DFT results

Compound  Space group  Case  observed  Theory  Result
NbMo2Se2Te4  P3m1  at 4.5 GPa  -  r2SCAN+rVV10  lattice parameter a 3.453 Å; unit-cell parameter c 20.02 Å; D$_{calc}$ 7.656 g/cm^3; mean nearest-neighbour (NN) spacing 2.656 Å; d$_{min}$(Mo–first shell) 2.688 Å; first-shell Mo bond distance (max.) 2.697 Å
CaAl2Si2-type BaCd$_{2}$As$_{2}$  -  -  a = 4.513, c = 7.674 Å  r2SCAN meta-GGA  lattice parameter a 4.551 Å; unit-cell parameter c 7.738 Å; D$_{calc}$ 6.126 g/cm^3; mean nearest-neighbour (NN) spacing 2.869 Å; d$_{min}$(As–first shell) 2.755 Å; first-shell As bond distance (max.) 2.829 Å
tetragonal Cu$_{2}$AlBSe$_{4}$  No. 82  +3% [001] uniaxial strain  -  HSE06 hybrid DFT  lattice parameter a 5.406 Å; unit-cell parameter c 10.71 Å; D$_{calc}$ 5.103 g/cm^3; mean nearest-neighbour (NN) spacing 2.213 Å; d$_{min}$(Al–first shell) 2.411 Å; first-shell Al bond distance (max.) 2.411 Å
Hf4Cr  I4/m  at 6 GPa  -  r2SCAN meta-GGA  lattice parameter a 7.648 Å; unit-cell parameter c 3.257 Å; D$_{calc}$ 13.36 g/cm^3; mean nearest-neighbour (NN) spacing 2.706 Å; average Cr-site bond length (8 nearest neighbors) 2.706 Å